First-principles data

At the HSE06 level, Ba2SnTiO6 (P4/mmm) shows a computed Eg of 3.13 eV.

According to GW (G0W0@PBE), WSSe (R3m) has a computed Eg of 1.15 eV. Experimentally, WSSe (R3m) has an optical gap of 1.84 eV (film, 1 layer, photoluminescence band centre).

At the PBEsol level, LiRhO2 (R-3m) (cell parameters taken from LiCoO2) shows a computed Eg of 1.23 eV.

At the WC level, wurtzite AlP (P63mc) (under uniaxial strain of +3% in the [1-100] direction) shows a computed Eg of 1.58 eV. In the lab, unstrained AlP (zincblende, F-43m) shows a band gap of 2.45 eV (298 K, indirect).

According to HSE06, Mg3H4Se5 (P-3m1) (6 GPa) has a computed Eg of 3.13 eV.

At the revPBE level, LaZnSn (Ima2) (under uniaxial strain of -1.6% in the [010] direction) shows a computed Eg of 0.00 eV.

At the LAK level, α-Li2O (+1% (111) biaxial strain) shows a computed Eg of 5.93 eV. When unstrained Li2O (Fm-3m) is measured, the optical gap is 6.6 eV (optical absorption).

At the AM05 level, ordered CaTi0.5Zr0.5O3 (P4/mmm) (4 GPa) shows a computed Eg of 2.38 eV.

At the rev-vdW-DF2 level, NbOCl3 (P-421m) (ε = +3.6% along [100], all other strain components zero) shows a computed Eg of 2.75 eV.

According to HSE06, WSeO6 (Fm-3m) has a computed Eg of 2.20 eV.

According to LDA, BaSrOSe (P4/mmm) (6 GPa) has a computed Eg of 1.51 eV.

According to r2SCAN, KScTi2O6 (Amm2) has a computed Eg of 2.81 eV.

According to PBEsol, Ru2PtNi9 (P4/mmm) has a computed Eg of 0.00 eV.

At the PBEsol level, In2AlPSb2 (Imm2) (remark: doubtful: the gap is so narrow that the bands may be crossed or inverted) shows a computed Eg of 0.06 eV.

According to r2SCAN, a sheet of TiSeTe has a computed Eg of 0.26 eV.

According to HSE06, AlBP2 (R3m) has a computed Eg of 1.29 eV.